crystal; symmetry; system; functional; remark; result; measured
triclinic GaPSeS₃; P1; -; DFT-HSE06; -; "ε_∞ 5.21; n 2.28; double refraction 0.073; below-gap reflectance 0.153; electronic contribution to the polarizability 20.0 Å³ per formula unit"; -
1T-titanium(IV) selenide; -; -; HSE06 with spin–orbit coupling; -; "undoped Seebeck coefficient α at 300 K (scattering rate ∝ DOS) 83 uV/K; undoped Seebeck coefficient α at 600 K (scattering rate ∝ DOS) 74 uV/K; undoped Seebeck coefficient α at 900 K (scattering rate ∝ DOS) 59 uV/K"; -
Cu3Au-type Pt₃In; -; -; DFT-r2SCAN; -; resistivity ρ at 300 K 21.0 uOhm cm; -
orthorhombic vanadium(IV) oxide; Pbca; at a temperature of 600 K; r²SCAN+U; These force constants put the top of the spectrum at 813 cm⁻¹, where frozen waves give 856, so the fit is doubtful; "frequency below which phonons contribute 50% of κ_L in 100 nm grains 123 cm^-1; frequency below which phonons contribute 90% of κ_L in 100 nm grains 301 cm^-1"; -
tetragonal Ba₅Tm₈Zn₄O₂₁; I4/m; -; DFT-r2SCAN; -; "ε_∞ 4.14; ionic permittivity 13.9; n 2.04; double refraction 0.003; below-gap reflectance 0.116; electronic contribution to the polarizability 63.6 Å³ per formula unit"; -
Cu2ZnSiTe2Se2; C2; -; DFT-r2SCAN; -; "average on-site force constant of Cu 69 N/m; average on-site force constant of Zn 80 N/m; average on-site force constant of Si 188 N/m; average on-site force constant of Te 139 N/m; average on-site force constant of Se 138 N/m"; -
tetragonal BaSr₂Hf₂O₇; I4/mmm; n-type carriers; r²SCAN with spin–orbit coupling; -; "S (300 K, doping 1e+18 cm⁻³) -476 uV/K; S (300 K, doping 1e+19 cm⁻³) -279 uV/K; S (300 K, doping 1e+20 cm⁻³) -95 uV/K; S (300 K, doping 1e+21 cm⁻³) -21 uV/K"; -
YAsP4; P21/m; -; DFT-r2SCAN; -; "strongest infrared line wavenumber 223 cm^-1; maximum IR mode intensity 180 km/mol; total intensity of the IR-active modes 652 km/mol; frequency of the highest polar LO mode 472 cm^-1"; -
rhombohedral yttrium oxide fluoride; -; at a temperature of 300 K; DFT-r2SCAN; -; "median free path of the heat carriers 20 nm; median phonon group velocity (heat-carrying modes) 3.5 km/s; median lifetime of heat-carrying phonons 5.5 ps"; -
Ca2ThSi8O20; I422; -; DFT-r2SCAN; -; "average on-site force constant of Ca 132 N/m; average on-site force constant of Th 329 N/m; average on-site force constant of Si 769 N/m; average on-site force constant of O 360 N/m"; -
trigonal AgAl₂; P3̄m1; -; DFT-r2SCAN; -; "plasma frequency ω_p 8.1 eV; root mean square electron velocity on the Fermi surface 1.28 ×10⁶ m/s; DOS at E_F summed over both spin channels 0.25 per eV per atom; EPC constant λ 0.31; transport e-ph coupling strength (λ_tr) 0.29; λ_tr-weighted median phonon energy 23 meV"; -
monoclinic LaAu₂O₄; C2/c; at a temperature of 600 K; DFT-r2SCAN; -; "frequency below which phonons contribute 50% of κ_L in 100 nm grains 58 cm^-1; frequency below which phonons contribute 90% of κ_L in 100 nm grains 125 cm^-1"; -
monoclinic Sb₃O₄F; P2₁/c; hole carriers; r²SCAN with spin–orbit coupling; -; "S (900 K, doping 1e+18 cm⁻³) 718 uV/K; S (900 K, doping 1e+19 cm⁻³) 520 uV/K; S (900 K, doping 1e+20 cm⁻³) 324 uV/K; S (900 K, doping 1e+21 cm⁻³) 149 uV/K"; -
trigonal Ge₃TeSe₂; P3m1; n-type carriers; r²SCAN with spin–orbit coupling; The undoped crystal's own electrons and holes change the coefficient by 10 μV/K or more up to 10¹⁸ per cm³ at 600 K and up to 10¹⁹ at 900 K, and the second set's often at heavier doping and lower temperature too. Those values hang on the gap, and on giving electrons and holes the same relaxation time. r2SCAN usually makes a gap too narrow. HSE06 gives these bands a gap of 0.55 eV; "S (300 K, doping 1e+18 cm⁻³) -432 uV/K; S (300 K, doping 1e+19 cm⁻³) -240 uV/K; S (300 K, doping 1e+20 cm⁻³) -86 uV/K; S (300 K, doping 1e+21 cm⁻³) -45 uV/K"; -
monoclinic Bi₃AsSe₃; P2₁/m; -; r²SCAN+rVV10; -; heat of formation -0.27 eV atom⁻¹; -
xenotime erbium(III) phosphate; -; at a temperature of 600 K; DFT-r2SCAN; -; "upper cut-off frequency enclosing 50% of the integrated spectral thermal conductivity κ(ω) 73 cm^-1; upper cut-off frequency enclosing 90% of the integrated spectral thermal conductivity κ(ω) 176 cm^-1"; -
orthorhombic K(NH₃)₂NH₂; C222₁; -; DFT-r2SCAN; -; "powder SHG coefficient 0.08 pm/V; maximum SHG coefficient d for parallel pump and harmonic polarizations 0.11 pm/V; Miller's rule coefficient Δ 0.024 pm/V"; -
2H-silver gallate; -; -; DFT-r2SCAN; -; "vibrational contribution to the free energy at 50 K 60 meV/atom; vibrational contribution to the free energy at 100 K 58 meV/atom; vibrational contribution to the free energy at 200 K 47 meV/atom; vibrational contribution to the free energy at 298 K 28 meV/atom; vibrational contribution to the free energy at 600 K -67 meV/atom; vibrational contribution to the free energy at 1000 K -248 meV/atom"; -
monoclinic MgHgS₂; Cm; at a temperature of 300 K; DFT-r2SCAN; -; "a-axis phonon thermal conductivity κ_ph 1.2 W/mK; κ_ph ∥ b 2.8 W/mK; lattice thermal conductivity along [001] 1.0 W/mK"; -
orthorhombic TmCuB₅O₁₀; Ibam; at a temperature of 600 K; DFT-r2SCAN; -; "frequency below which phonons contribute 50% of κ_L in 100 nm grains 121 cm^-1; frequency below which phonons contribute 90% of κ_L in 100 nm grains 734 cm^-1"; -
cubic Ba₂TiSnO₆; Fm3̄m; n-type carriers; r²SCAN with spin–orbit coupling; -; "maximum S²σ/τ at 300 K 31 ×10¹⁰ W/(m K² s); maximum S²σ/τ at 600 K 43 ×10¹⁰ W/(m K² s); maximum S²σ/τ at 900 K 46 ×10¹⁰ W/(m K² s)"; -
cubic Cs₂NaMoBr₆; Fm3̄m; -; r²SCAN+U+rVV10; -; "per-axis rms displacement of Cs atoms from equilibrium at 0 K 0.053 Å; per-axis rms displacement of Na atoms from equilibrium at 0 K 0.071 Å; per-axis rms displacement of Mo atoms from equilibrium at 0 K 0.039 Å; per-axis rms displacement of Br atoms from equilibrium at 0 K 0.057 Å"; -
cubic Cd₃ZnS₄; P4̄3m; -; DFT-r2SCAN; -; "largest component of the Pockels tensor 3.42 pm/V; maximum electro-optic figure of merit n³r 44.2 pm/V; largest electro-optic n³r normalised to the permittivity along the field 4.88 pm/V; n 2.347"; -
LiMnO2; Pmmn; -; r²SCAN+U; without LO-TO splitting; top zone-centre optical mode 658 cm^-1; highest zone-centre phonon 657 cm⁻¹ (powder, Raman)